How well do first-principles methods describe LiMg3(PO4)(P2O7) (Pnma)?

Volume. Measurements give 11.06 Å³/atom (298 K, diffraction). Calculations give 11.04 Å³/atom with r²SCAN.